ZrTiInC (P-6m2) was studied in r2SCAN meta-GGA, where its density of states within about 0.4 eV of the Fermi level equals 0.313 states/eV per atom.

TiHfO<sub>4</sub> (F-43m) was studied in DFT (PBEsol), where its lattice constant a equals 8.642 Å.

When Cs2TeCl6 (Fm-3m) is measured, the optical gap is 3.15 eV (powder, 300 K, UV-vis absorption). vacancy-ordered double perovskite Cs2TeCl6 (Fm-3m) was studied in HSE06 hybrid DFT, where its calculated band gap equals 3.58 eV.

Within PET-OMat-S (machine-learned potential), a Cl<sub>S</sub> center in a sheet of TiSSe (1 in 12) is found to have a substitution energy of -0.87 eV.

The (10-11) face of Mn<sub>4</sub>Cu (R-3m) (4.2 Å film) was studied in r2SCAN meta-GGA (remark: doubtful), where its calculated band gap equals 0.00 eV.

A (010)-oriented film of MgZn<sub>2</sub>O<sub>3</sub> (about 15 Å thick ({110} on the underlying cubic axes)) was studied in DFT (PBE), where its ionization energy equals 6.09 eV.

The (110) surface of B2 YRh (Pm-3m) (14.4 Å film) was studied in DFT (PBEsol), where its mean distance to the nearest neighbour equals 2.865 Å, its distance between the film's outermost nuclei equals 12.12 Å and its shortest distance between two atoms equals 2.753 Å.

Y3ScB8 (P6/mmm) was studied in MACE-MPA-0 (machine-learned potential), where its shear modulus (Hill average) equals 140.7 GPa, its Young's modulus (Hill average) equals 329.6 GPa, its elastic constant C11 equals 390.2 GPa, its elastic constant C12 equals 59.38 GPa, its elastic constant C13 equals 75.39 GPa and its elastic constant C33 equals 309.9 GPa.